* orthorhombic PtO₂ (space group Cmce, orthorhombic): r²SCAN+rVV10 calculated energy gap 1.76 eV; vs measured: PtO2 (P-3m1): band gap 1.3 eV (film, optical)